Calculated properties

wurtzite AlN:B with 8.33% cation substitution and B columns running along the c axis, fully relaxed Al44B4N48 supercell / r2SCAN (remark: not checked against measurements) / lattice parameter a 3.066 Å / lattice constant c 4.904 Å
Ca-substituted polar orthorhombic HfO2 with Ca on 6.25% of cation sites and 3.12% of the O sites vacant to compensate it, (111) film, in-plane biaxial strain -2%, a single quasi-random Hf30Ca2O62 configuration / r2SCAN+rVV10 (remark: not checked against measurements) / lattice parameter a 5.197 Å / lattice constant b 4.986 Å / lattice constant c 5.057 Å
perovskite GdScO3, (001) film at +2% biaxial strain, space group P21/m, pseudocubic axes a ≤ b / PBEsol (remark: not checked against measurements) / lattice parameter a 4.018 Å / lattice parameter b 4.018 Å / lattice parameter c 3.880 Å / V per formula unit 62.56 Å³ / average inter-octahedral bond angle at the shared anions 140.8 ° / greatest deviation of any interaxial angle from 90° 3.0 °
zb-GaN:In with In on 4.17% of cation sites, fully relaxed Ga46In2N48 supercell, one special quasi-random structure / PBEsol (remark: not checked against measurements) / lattice parameter a 4.518 Å
layered hexagonal (held flat) AlN with Zn on 25% of the cation sites and Hf on 25% of the cation sites, stress-free, one quasi-random Al24Zn12Hf12N48 cell / LDA (remark: not checked against measurements) / lattice parameter a 3.421 Å / lattice constant c 4.342 Å
Mg-substituted polar orthorhombic Hf0.5Zr0.5O2 with Mg on 3.12% of cation sites and 1.56% of the O sites vacant to compensate it, (001) film, in-plane biaxial strain +2%, a single quasi-random Zr16Hf15MgO63 configuration / r2SCAN+rVV10 (remark: not checked against measurements) / lattice parameter a 5.346 Å / lattice constant b 5.139 Å / lattice constant c 5.018 Å
rock-salt GaN with 18.8% Zr substitution and 6.25% compensating cation vacancies (both per cation site), fully relaxed Ga36Zr9N48 supercell, one special quasi-random structure / LDA (remark: not checked against measurements) / lattice parameter a 4.288 Å
211 MAX phase V2AlC / r2SCAN / lattice parameter a 2.8852 Å / lattice parameter c 13.1186 Å [experimental value: a = 2.91, c = 13.1 Å (MAX phase, single crystal)]
B2 TiFe / RPBE / lattice parameter a 2.978 Å [experimental value: a = 2.978 Å (bcc, 298 K)]
Mg-substituted polar orthorhombic ZrO2 with Mg on 3.12% of cation sites and 1.56% of the O sites vacant to compensate it, (001) film, in-plane biaxial strain +1%, a single quasi-random Zr31MgO63 configuration / LDA (remark: not checked against measurements) / lattice parameter a 5.255 Å / lattice constant b 5.064 Å / lattice constant c 5.008 Å
Ir2P in Fm-3m / r2SCAN (remark: the lattice has imaginary phonons at 295 K in one or more functionals) / lattice parameter a 5.548 Å [experimental value: a = 5.54 Å (anti-fluorite, 298 K)]
La2CCl in R-3m, rhombohedral / r2SCAN / lattice parameter a (hexagonal setting) 3.866 Å / hexagonal lattice constant c 21.966 Å
wurtzite ZnO with In on 4.17% of the cation sites and compensating vacancies on 2.08% of the cation sites, stress-free, one quasi-random Zn45In2O48 cell / r2SCAN+rVV10 (remark: not checked against measurements) / lattice parameter a 3.246 Å / lattice constant c 5.172 Å
zinc blende Al0.75Sc0.25N with Ca on 2.08% of the cation sites and Hf on 2.08% of the cation sites, stress-free, one quasi-random Al34Sc12HfCaN48 cell / PBEsol (remark: not checked against measurements) / lattice parameter a 4.523 Å
Ga-doped rutile TiO2 with 2 Ga replacing Ti and 1 O vacancy per 8 formula units, MoO2-clamped (110) epitaxial film, most stable arrangement identified, space group P1, ideal rutile axis convention with a ≤ b / LDA (remark: not checked against measurements; for one orientation of the dopants) / lattice parameter a 4.720 Å / lattice parameter b 4.733 Å / lattice parameter c 2.758 Å / V per formula unit 30.81 Å³ / greatest deviation of any interaxial angle from 90° 0.5 °
layered hexagonal (held flat) Al0.75Sc0.25N with Zr on 18.8% of the cation sites and compensating vacancies on 6.25% of the cation sites, stress-free, one quasi-random Al24Sc12Zr9N48 cell / r2SCAN+rVV10 (remark: not checked against measurements) / lattice parameter a 3.494 Å / lattice constant c 4.414 Å
MoP in P-6m2, hexagonal, in the WC structure / RPBE / lattice parameter a 3.256 Å / lattice parameter c 3.206 Å [experimental value: a = 3.23 Å (hP2)]
anatase TiO2 with 1 La for Ti and 1 interstitial H in 8 formula units, lowest arrangement found, stress-free, space group P1, the ideal anatase cell's axes a ≤ b / PBEsol (remark: not checked against measurements) / lattice parameter a 3.749 Å / lattice parameter b 3.752 Å / lattice parameter c 10.433 Å / V per formula unit 36.68 Å³ / greatest deviation of any interaxial angle from 90° 1.6 °
Be,O-codoped wurtzite GaN with 4.17% of the cation sites occupied by Be and 4.17% of the anion sites by O, fully relaxed Ga46Be2N46O2 supercell, one special quasi-random structure / LDA (remark: not checked against measurements) / lattice parameter a 3.140 Å / lattice constant c 5.114 Å
w-ZnO:Mg with Mg at 50% of cation sites, (0001) film, in-plane biaxial strain +1%, a single quasi-random Zn24Mg24O48 configuration / r2SCAN+rVV10 (remark: not checked against measurements) / lattice parameter a 3.280 Å / lattice constant c 5.069 Å
Sc-doped GaN in the planar-constrained layered hexagonal phase (41.7% overall cation substitution, dopants only in every other (0001) plane), fully relaxed Ga28Sc20N48 supercell / PBEsol / lattice parameter a 3.503 Å / lattice constant c 4.477 Å
Sc-doped rutile TiO2 with 2 Sc replacing Ti and 1 O vacancy per 12 formula units, minimum-energy configuration among those sampled, fully optimized, Pm symmetry, axes as in undistorted rutile, ordered a ≤ b / PBEsol (remark: not checked against measurements; the rutile cell can't hold a distortion that may lower it) / lattice parameter a 4.625 Å / lattice parameter b 4.625 Å / lattice parameter c 3.016 Å / V per formula unit 32.23 Å³ / greatest deviation of any interaxial angle from 90° 2.5 °
perovskite SrTiO3 with 4 La for Sr and 4 Ga for Ti in 8 formula units, one quasi-random cell, stress-free, space group P1, pseudocubic axes a ≤ b ≤ c / LDA (remark: not checked against measurements) / lattice parameter a 3.837 Å / lattice parameter b 3.848 Å / lattice parameter c 3.868 Å / V per formula unit 57.10 Å³ / average inter-octahedral bond angle at the shared anions 164.0 ° / greatest deviation of any interaxial angle from 90° 0.4 °
Ga-doped rutile TiO2 with 2 Ga replacing Ti and 1 O vacancy per 8 formula units, lowest-energy configuration found, (001) film under -2% biaxial strain, space group P1, ideal rutile axes with a ≤ b / PBEsol (remark: not checked against measurements) / lattice parameter a 4.501 Å / lattice parameter b 4.505 Å / lattice parameter c 3.012 Å / V per formula unit 30.52 Å³ / greatest deviation of any interaxial angle from 90° 1.9 °
Er-substituted polar orthorhombic Hf0.5Zr0.5O2 with Er on 6.25% of cation sites and 1.56% of the O sites vacant to compensate it, fully relaxed Hf15Zr15Er2O63 supercell, one special quasi-random structure / PBEsol (remark: not checked against measurements) / lattice parameter a 5.252 Å / lattice constant b 5.049 Å / lattice constant c 5.083 Å
wurtzite ZnO with Ge on 4.17% of the cation sites and compensating vacancies on 4.17% of the cation sites, stress-free, one quasi-random Zn44Ge2O48 cell / r2SCAN (remark: not checked against measurements) / lattice parameter a 3.236 Å / lattice constant c 5.205 Å
w-Al0.75Sc0.25N:La with La at 16.7% of cation sites, (0001) film, in-plane biaxial strain +2%, a single quasi-random Al28Sc12La8N48 configuration / LDA (remark: not checked against measurements) / lattice parameter a 3.407 Å / lattice constant c 5.005 Å
Y/P co-substituted anatase TiO2 with 1 Y and 1 P on the Ti sublattice per 8 f.u., lowest-energy arrangement identified, unstressed, Cm, a ≤ b in the ideal anatase setting / LDA (remark: not checked against measurements; the anatase cell is partly reconstructed) / lattice parameter a 3.504 Å / lattice parameter b 3.724 Å / lattice parameter c 10.253 Å / V per formula unit 33.17 Å³ / greatest deviation of any interaxial angle from 90° 7.3 °
planar-constrained hexagonal h-AlN with 41.7% of the cations replaced by In, fully relaxed Al28In20N48 supercell, one special quasi-random structure / LDA (remark: not checked against measurements) / lattice parameter a 3.443 Å / lattice constant c 4.522 Å
rock-salt MgO, stress-free, space group Fm-3m, pseudocubic axes a ≤ b ≤ c / LDA (remark: this method missed its lab check) / lattice parameter a 4.162 Å / lattice parameter b 4.162 Å / lattice parameter c 4.162 Å / V per formula unit 18.02 Å³
La3GaBr3 in Pm-3m / r2SCAN (remark: without dispersion, so weakly bound layers or chains may lie too far apart) / lattice parameter a 6.141 Å [experimental value: a = 6.075 Å (diffraction)]
8-formula-unit CaTiO3 perovskite supercell with 2 Hf substituted for Ti, SG P21, 1 SQS cell, unstressed, pc axes a ≤ b ≤ c / PBEsol (remark: not checked against measurements) / lattice parameter a 3.845 Å / lattice parameter b 3.853 Å / lattice parameter c 3.860 Å / V per formula unit 57.17 Å³ / average inter-octahedral bond angle at the shared anions 151.2 ° / greatest deviation of any interaxial angle from 90° 1.4 °